crystal & symmetry & system & method & remark & result & expt. \\
\hline
Li$_{2}$NbBiO$_{6}$ & R$\bar{3}$, #148 & - & PBE & - & harmonic average of the effective mass of holes over crystal directions 2.224 mₑ & - \\
ordered Al$_{0.2}$Ga$_{0.8}$As & I$\bar{4}$, #82 & - & WC & - & harmonic average of the effective mass of holes over crystal directions 0.098 mₑ & - \\
Ga$_{2}$AlN$_{3}$ & Immm, #71 & +1% axial strain along [001] at fixed cross-section & PBEsol & - & harmonic average of the effective mass of holes over crystal directions 0.592 mₑ; strain energy 1.186 meV atom⁻¹; tension-positive uniaxial stress 4.988 GPa & - \\
BaMg$_{2}$PAs & P4mm, #99 & - & PBE & - & harmonic average of the effective mass of holes over crystal directions 0.523 mₑ; elastic modulus C$_{11}$ 82.38 GPa; elastic modulus C$_{12}$ 10.43 GPa; elastic modulus C$_{13}$ 24.83 GPa; elastic modulus C$_{33}$ 63.30 GPa & - \\
PbSnSSe & Amm2, #38 & +1.6% axial strain along [100] at fixed cross-section & rev-vdW-DF2 & - & harmonic average of the effective mass of holes over crystal directions 0.156 mₑ; strain energy 1.529 meV atom⁻¹; tension-positive uniaxial stress 1.211 GPa & - \\
ordered WS$_{0.5}$Se$_{0.5}$Te & P3m1, #156 & pressure: 2 GPa & r2SCAN+rVV10 & - & harmonic average of the effective mass of holes over crystal directions 0.828 mₑ & - \\
HfTiO4 & R-3m & - & WC & - & harmonic average of the effective mass of holes over crystal directions 0.644 mₑ & - \\
KNbWO$_{6}$ & Imma, #74 & - & r2SCAN & doubtful & harmonic average of the effective mass of holes over crystal directions 1.556 mₑ & - \\
ordered ZnSn$_{0.5}$Ge$_{0.5}$N$_{2}$ & Pc, #7 & -1.5% (010) biaxial strain & PBE+D3 & - & harmonic average of the effective mass of holes over crystal directions 0.331 mₑ & - \\
LaBiAl2O6 & P4/mmm & on the lattice of LaYAl2O6 & PBE & doubtful & harmonic average of the effective mass of holes over crystal directions 1.253 mₑ & - \\
ordered Ga$_{0.125}$Sc$_{0.75}$In$_{0.125}$N & C2/m, #12 & - & LDA & - & harmonic average of the effective mass of holes over crystal directions 0.330 mₑ & - \\
ordered Cd$_{0.25}$Zn$_{0.75}$F$_{2}$ & C2/m, #12 & - & GLLB-SC & doubtful & harmonic average of the effective mass of holes over crystal directions 2.887 mₑ & - \\
NaPbZrNbO$_{6}$ & F$\bar{4}$3m, #216 & - & LDA & doubtful & harmonic average of the effective mass of holes over crystal directions 1.650 mₑ & - \\
BaCaTi2O6 & P4/mmm & -1% uniaxial strain along [001] & PBE & doubtful & harmonic average of the effective mass of holes over crystal directions 1.214 mₑ & - \\
BaMoS4 & I41/a & - & PBEsol & - & harmonic average of the effective mass of holes over crystal directions 1.070 mₑ & - \\
germanium(II) sulfide & Cmcm, #63 & - & rev-vdW-DF2 & - & harmonic average of the effective mass of holes over crystal directions 0.133 mₑ & GeS (orthorhombic layered, Pnma): hole mass = 2.44 m_e (along c, 77 K, ARPES) \\
ordered MgSn$_{0.5}$Si$_{0.5}$O$_{3}$ & R3, #146 & -1.5% (0001) biaxial strain & PBE & doubtful & harmonic average of the effective mass of holes over crystal directions 2.045 mₑ & - \\
BaSrTiSnO6 & Pmmm & +2.4% biaxial strain in the (100) plane & LDA & - & harmonic average of the effective mass of holes over crystal directions 1.085 mₑ; mean biaxial stress (tension positive) 8.069 GPa & - \\
LuInGaAlO6 & Cm & +1.2% uniaxial strain along [010] & PBEsol & doubtful & harmonic average of the effective mass of holes over crystal directions 2.198 mₑ & - \\
ordered In$_{0.75}$Ga$_{0.25}$P & R3m, #160 & uniaxial strain ∥ [0001]: +3% & PBEsol & - & harmonic average of the effective mass of holes over crystal directions 0.105 mₑ; strain energy 7.794 meV atom⁻¹; tension-positive uniaxial stress 3.510 GPa & - \\
zinc aluminate spinel & - & +2.4% biaxial strain in (001), no Poisson relaxation & rSCAN & doubtful & harmonic average of the effective mass of holes over crystal directions 0.929 mₑ & - \\
GeSi$_{2}$O$_{6}$ & C2, #5 & - & PBEsol & doubtful & harmonic average of the effective mass of holes over crystal directions 3.422 mₑ & - \\
Si2CO6 & C2 & - & LDA & - & harmonic average of the effective mass of holes over crystal directions 2.801 mₑ; polycrystalline shear modulus in the Voigt-Reuss-Hill approximation 60.76 GPa; E$_{VRH}$ 146.8 GPa & - \\
MgLaYO4 & I4mm & - & r2SCAN & doubtful & harmonic average of the effective mass of holes over crystal directions 1.717 mₑ & - \\
In2AlN3 & P-3m1 & at 8 GPa & PBE & doubtful & harmonic average of the effective mass of holes over crystal directions 0.680 mₑ & - \\
Sn2GeSiO8 & Pmmm & -1.6% uniaxial strain along [100] & vdW-DF-C09 & - & harmonic average of the effective mass of holes over crystal directions 1.630 mₑ & - \\
GaB$_{2}$N$_{2}$P & P3m1, #156 & - & r2SCAN & - & harmonic average of the effective mass of holes over crystal directions 0.363 mₑ & - \\
Mg$_{4}$ZrSnO$_{8}$ & F$\bar{4}$3m, #216 & - & PBEsol & doubtful & harmonic average of the effective mass of holes over crystal directions 1.046 mₑ & - \\
C3Si2 & R3m & +1.5% biaxial strain in the (0001) plane, other dimensions held & GFN1-xTB (tight binding) & - & harmonic average of the effective mass of holes over crystal directions 0.941 mₑ & - \\
Sr$_{2}$BiTaO$_{6}$ & Pmm2, #25 & at the lattice parameters of Ba$_{2}$BiTaO$_{6}$ & revPBE & doubtful & harmonic average of the effective mass of holes over crystal directions 1.136 mₑ & - \\
Pb$_{2}$WTeO$_{8}$ & I$\bar{4}$, #82 & at the lattice parameters of Ba$_{2}$WTeO$_{8}$ & r2SCAN & - & harmonic average of the effective mass of holes over crystal directions 1.745 mₑ & - \\
ordered ZnSe$_{0.875}$Te$_{0.125}$ & R3m, #160 & - & PBEsol & - & harmonic average of the effective mass of holes over crystal directions 0.269 mₑ & - \\